Computed values

Ti2MoWSi8 (C222) by PET-OMAD-S (machine-learned potential) -> volume 13.5 Å³/atom
ScTaO4 (#7) by hybrid DFT (HSE06) -> calculated band gap 4.51 eV
Zn2La (#227), Al_Zn, 25% Al doping by WC -> density of states within about 0.4 eV of the Fermi level 0.574 states/eV per atom
o-SiP, sheet, layer count 1 by hybrid DFT (HSE06) -> ionization energy 6.29 eV
hexagonal GaN (10-10) surface, slab thickness = 5.5 Å by PBE0@PBE -> calculated band gap 3.85 eV; vs experiment: bulk GaN (wurtzite, P63mc): band gap 3.5 eV
rock salt ZrN, neutral V_N, 32 atoms per supercell by DFT (PBE) -> mean outward shift of the defect site's first shell of neighbours 0.044 Å, largest shift of a host atom 0.044 Å
β-tin Si (#141) by DFT (PBEsol) -> volume 15.1 Å³/atom; vs experiment: Si (Fd-3m): volume 20.02 Å³/atom (diffraction)
HfZrTiN3 (Imm2), (010) surface, 4.4 Å film by DFT (PBE) -> work function 1.92 eV